First-principles data

We ran MACE-MPA-0 (machine-learned potential) on MnFe6Al5 in Cmmm (-3% biaxial strain in the (001) plane, other dimensions held) and found that its energy relative to the unstrained structure is 23.41 meV/atom and its avg. in-plane stress (+ = tension) is -11.81 GPa.

When GaB3P2Sb2 in Amm2 is calculated with HISS, the computed band-gap energy is 0.00 eV.

When Fe9Co2Ni in P4/mmm is calculated with LDA, the cell volume per atom is 10.6 A^3/atom.

We ran PET-OMat-S (machine-learned potential) on ScRuSn5 in P4/mmm and found that its elastic constant C44 is 8.14 GPa, its Hill-averaged Poisson ratio is 0.436, its polycrystalline P-wave velocity is 3.315 km/s, its polycrystalline shear wave velocity is 1.119 km/s and its θ_D from elastic constants is 132.5 K.

In experiments on unstrained KTaO3 (Pm-3m), the smallest direct gap is 4.35 eV (single crystal, spectroscopic ellipsometry). When cubic perovskite KTaO3 (+2% biaxial strain in the (110) plane, other dimensions held) is calculated with GGA-PBEsol, the computed minimum direct band gap is 2.565 eV.

When IrSb3Se3S5 in Cm is calculated with r²SCAN-L (remark: doubtful: it includes the strain energy of another functional's geometry), the E_form is -0.27 eV per atom.

We ran r²SCAN on Cr2Al in I4/mcm and found that its reflectivity at 589 nm is 56.19 %, its index of refraction n for 589 nm light is 3.532, its extinction coefficient κ (λ = 589 nm) is 3.422, its index of refraction n for 193 nm light is 1.864 and its extinction coefficient κ (λ = 193 nm) is 2.013.

When NiAuCo3In in P-6m2 is calculated with TM, the cell volume per atom is 13.4 A^3/atom.